Computed values

crystal  space group  experiment  functional  bulk modulus B0 [GPa]
monoclinic SiTeS  P2₁/c, monoclinic  -  DFT (r2SCAN)  9
C15 LaPt2  Fd-3m  -  DFT (r2SCAN)  156
tetragonal Sr₃In₂O₅F₂  I4/mmm, tetragonal  -  DFT (r2SCAN)  110
orthorhombic Na₂SiO₃  Cmc2₁, orthorhombic  -  DFT (r2SCAN)  69
cubic CuVO₃  Im3̄, cubic  -  DFT (r2SCAN)  242
cubic Zr₃Pd₄Bi₄  P4̄3m, cubic  -  DFT (r2SCAN)  98
Ca3GaAs3  Pnma  -  r²SCAN+rVV10  52
triclinic HAsO₃  P1̄, triclinic  -  r²SCAN+rVV10  38
hexagonal LiMnO₄·3H₂O  P6₃mc, hexagonal  -  r²SCAN+rVV10  29
cubic V₂WMo  F4̄3m, cubic  -  DFT (r2SCAN)  245
monoclinic Ge₂TeS  P2₁/m, monoclinic  -  r²SCAN+rVV10  28
tetragonal Cs₃MnH₅  I4/mcm, tetragonal  -  DFT (r2SCAN)  13
orthorhombic NaSi₂N₃  Cmc2₁, orthorhombic  -  DFT (r2SCAN)  200
tetragonal Y₂Ni₄GeP₃  P4mm, tetragonal  -  DFT (r2SCAN)  148
cristobalite-type BPO₄  -  bulk modulus 56 GPa (powder, high-pressure X-ray diffraction)  DFT (r2SCAN)  64
ZrFeCo  Imma  -  DFT (r2SCAN)  146